{"formula": "tetragonal PbTiO3", "sg": "P4mm, No. 99", "xc": "LDA", "cell length a [Å]": 3.865, "cell parameter along the c axis [Å]": 4.030, "ρ [g/cm^3]": 8.358, "average nearest-neighbor distance ⟨dNN⟩ [Å]": 2.001, "measured": "a = 3.901, c = 4.15 Å (300 K, synchrotron powder XRD), density = 7.94 g/cm³"}
{"formula": "tetragonal Li2Y2Mn3O10", "sg": "I4/mmm, No. 139", "xc": "PBE+U", "cell length a [Å]": 3.750, "cell parameter along the c axis [Å]": 25.89}
{"formula": "tetragonal Cr3MnGaAl", "sg": "P4mm, No. 99", "xc": "PBEsol", "cell length a [Å]": 2.891, "cell parameter along the c axis [Å]": 8.546, "ρ [g/cm^3]": 7.152, "average nearest-neighbor distance ⟨dNN⟩ [Å]": 2.418}
{"formula": "triclinic NiTa2O6", "sg": "P-1, No. 2", "case": "+2% biaxial strain in the (001) plane", "xc": "PBEsol", "cell length a [Å]": 5.079, "unit-cell parameter b [Å]": 7.529, "cell parameter along the c axis [Å]": 9.047, "ρ [g/cm^3]": 7.649, "average nearest-neighbor distance ⟨dNN⟩ [Å]": 1.850, "shortest Ta–neighbor distance in the first coordination shell [Å]": 1.775}
{"formula": "trigonal InGa3Se2S2", "sg": "P3m1, No. 156", "case": "-0.75% biaxial strain in the (0001) plane", "xc": "PBE+D3(BJ)", "cell length a [Å]": 3.727, "cell parameter along the c axis [Å]": 15.97, "ρ [g/cm^3]": 4.720, "average nearest-neighbor distance ⟨dNN⟩ [Å]": 2.455, "shortest Ga–neighbor distance in the first coordination shell [Å]": 2.388, "first-shell Ga bond distance (max.) [Å]": 2.615}
{"formula": "orthorhombic Mg5Cd3S8", "sg": "P222, No. 16", "case": "-0.5% uniaxial strain along [100]", "xc": "PBEsol", "cell length a [Å]": 5.666, "unit-cell parameter b [Å]": 5.738, "cell parameter along the c axis [Å]": 11.47, "ρ [g/cm^3]": 3.184, "average nearest-neighbor distance ⟨dNN⟩ [Å]": 2.459, "shortest S–neighbor distance in the first coordination shell [Å]": 2.442}
{"formula": "hexagonal Y10Ge3Si3", "sg": "P-62m, No. 189", "xc": "PBE", "cell length a [Å]": 8.480, "cell parameter along the c axis [Å]": 6.405, "ρ [g/cm^3]": 4.958, "average nearest-neighbor distance ⟨dNN⟩ [Å]": 2.954, "shortest Ge–neighbor distance in the first coordination shell [Å]": 2.921, "first-shell Ge bond distance (max.) [Å]": 3.672}
{"formula": "Zn3O2Se", "sg": "P-6m2", "case": "at 5 GPa", "xc": "PBEsol", "cell length a [Å]": 3.412, "cell parameter along the c axis [Å]": 16.91, "ρ [g/cm^3]": 5.985, "average nearest-neighbor distance ⟨dNN⟩ [Å]": 2.055, "average distance from the Zn site to the atoms in its nearest-neighbour shell [Å]": 2.025}
{"formula": "rhombohedral Pb5Sn2S5Se2", "sg": "R3m, No. 160", "xc": "PBE", "cell length a [Å]": 4.258, "cell parameter along the c axis [Å]": 73.05, "ρ [g/cm^3]": 6.913, "average nearest-neighbor distance ⟨dNN⟩ [Å]": 2.998, "shortest S–neighbor distance in the first coordination shell [Å]": 2.940, "first-shell S bond distance (max.) [Å]": 3.017}
{"formula": "PbO", "sg": "Pmn21", "case": "+0.8% biaxial strain in the (010) plane", "xc": "rev-vdW-DF2", "cell length a [Å]": 3.557, "unit-cell parameter b [Å]": 6.020, "cell parameter along the c axis [Å]": 3.599, "ρ [g/cm^3]": 9.619, "average nearest-neighbor distance ⟨dNN⟩ [Å]": 2.249, "shortest Pb–neighbor distance in the first coordination shell [Å]": 2.249, "measured": "unstrained PbO (litharge, tetragonal, P4/nmm): density = 9.334 g/cm³ (X-ray)"}
{"formula": "monoclinic Fe7Co5Ni2", "sg": "P2/m, No. 10", "case": "+1% uniaxial strain along [001]", "xc": "PBEsol", "cell length a [Å]": 6.167, "unit-cell parameter b [Å]": 2.767, "cell parameter along the c axis [Å]": 9.176, "ρ [g/cm^3]": 8.679, "average nearest-neighbor distance ⟨dNN⟩ [Å]": 2.409, "shortest Ni–neighbor distance in the first coordination shell [Å]": 2.400}
{"formula": "orthorhombic Ta3Al5", "sg": "Pmmm, No. 47", "xc": "r2SCAN", "cell length a [Å]": 3.856, "unit-cell parameter b [Å]": 4.051, "cell parameter along the c axis [Å]": 8.246, "ρ [g/cm^3]": 8.737, "average nearest-neighbor distance ⟨dNN⟩ [Å]": 2.758}
{"formula": "monoclinic CaGa4O7", "sg": "C2/c, No. 15", "case": "-2% biaxial strain in the (001) plane", "xc": "PBE", "cell length a [Å]": 13.01, "unit-cell parameter b [Å]": 9.038, "cell parameter along the c axis [Å]": 5.749, "ρ [g/cm^3]": 4.359, "average nearest-neighbor distance ⟨dNN⟩ [Å]": 1.878, "shortest Ca–neighbor distance in the first coordination shell [Å]": 2.276}
{"formula": "IrCo2Pt", "sg": "C2/m", "case": "+1% biaxial strain in the (001) plane", "xc": "PBEsol", "cell length a [Å]": 8.630, "unit-cell parameter b [Å]": 2.672, "cell parameter along the c axis [Å]": 4.575, "ρ [g/cm^3]": 16.19, "average nearest-neighbor distance ⟨dNN⟩ [Å]": 2.580, "shortest Pt–neighbor distance in the first coordination shell [Å]": 2.642}
{"formula": "cubic SbNi3F12", "sg": "Im-3m, No. 229", "xc": "PBE+U", "cell length a [Å]": 7.856}
{"formula": "ZrTiO4", "sg": "Cm", "case": "+2% biaxial strain in the (001) plane", "xc": "PBEsol", "cell length a [Å]": 12.91, "unit-cell parameter b [Å]": 3.972, "cell parameter along the c axis [Å]": 9.005, "ρ [g/cm^3]": 4.164, "average nearest-neighbor distance ⟨dNN⟩ [Å]": 1.903, "shortest O–neighbor distance in the first coordination shell [Å]": 1.758, "measured": "unstrained ZrTiO4 (orthorhombic, Pbcn): density = 5.15 g/cm³ (theoretical density from unit cell)"}
{"formula": "orthorhombic In2Ga3P4As", "sg": "Imm2, No. 44", "case": "-1.6% biaxial strain in the (010) plane", "xc": "PBE", "cell length a [Å]": 3.984, "unit-cell parameter b [Å]": 4.089, "cell parameter along the c axis [Å]": 28.31, "ρ [g/cm^3]": 4.592, "average nearest-neighbor distance ⟨dNN⟩ [Å]": 2.442, "shortest In–neighbor distance in the first coordination shell [Å]": 2.523}
{"formula": "σ-Ta2Al", "sg": "P42/mnm", "xc": "PBEsol", "cell length a [Å]": 9.852, "cell parameter along the c axis [Å]": 5.166, "ρ [g/cm^3]": 12.88, "average nearest-neighbor distance ⟨dNN⟩ [Å]": 2.641, "shortest Ta–neighbor distance in the first coordination shell [Å]": 2.564, "first-shell Ta bond distance (max.) [Å]": 3.279, "measured": "a = 9.828, c = 5.232 Å (Nb2Al type), density = 12.774 g/cm³ (X-ray)"}
{"formula": "monoclinic Ti3VO6", "sg": "Pm, No. 6", "case": "+2% uniaxial strain along [010]", "xc": "PBEsol", "cell length a [Å]": 4.845, "unit-cell parameter b [Å]": 2.961, "cell parameter along the c axis [Å]": 7.580, "ρ [g/cm^3]": 4.583, "average nearest-neighbor distance ⟨dNN⟩ [Å]": 1.973, "shortest O–neighbor distance in the first coordination shell [Å]": 1.921}
{"formula": "trigonal Mo4S3Se4Te", "sg": "P3m1, No. 156", "xc": "rev-vdW-DF2", "cell length a [Å]": 3.279, "cell parameter along the c axis [Å]": 25.79, "ρ [g/cm^3]": 6.386, "average nearest-neighbor distance ⟨dNN⟩ [Å]": 2.495}
{"formula": "27R-SiC", "sg": "R3m, No. 160", "xc": "PBEsol", "cell length a [Å]": 3.078, "cell parameter along the c axis [Å]": 67.99, "ρ [g/cm^3]": 3.223, "average nearest-neighbor distance ⟨dNN⟩ [Å]": 1.885, "shortest C–neighbor distance in the first coordination shell [Å]": 1.883, "first-shell C bond distance (max.) [Å]": 1.894, "measured": "a = 3.073, c = 67.86 Å (27R), density = 3.21 g/cm³ (27R)"}
{"formula": "orthorhombic HfTiO4", "sg": "Pmmm, No. 47", "xc": "PBE", "cell length a [Å]": 3.113, "unit-cell parameter b [Å]": 6.709, "cell parameter along the c axis [Å]": 6.747, "ρ [g/cm^3]": 6.843, "average nearest-neighbor distance ⟨dNN⟩ [Å]": 2.015, "shortest Ti–neighbor distance in the first coordination shell [Å]": 1.983, "measured": "HfTiO4 (Pbcn): density = 7.21 g/cm³"}
{"formula": "Pb2GeSe3", "sg": "P3m1", "xc": "PBEsol", "cell length a [Å]": 4.169, "cell parameter along the c axis [Å]": 20.69, "ρ [g/cm^3]": 7.718, "average nearest-neighbor distance ⟨dNN⟩ [Å]": 2.934}
{"formula": "In2WO6", "sg": "P42/mnm", "case": "+1% biaxial strain in the (001) plane", "xc": "PBE", "cell length a [Å]": 4.926, "cell parameter along the c axis [Å]": 9.585, "ρ [g/cm^3]": 7.275, "average nearest-neighbor distance ⟨dNN⟩ [Å]": 1.995, "shortest W–neighbor distance in the first coordination shell [Å]": 1.932, "first-shell W bond distance (max.) [Å]": 1.963}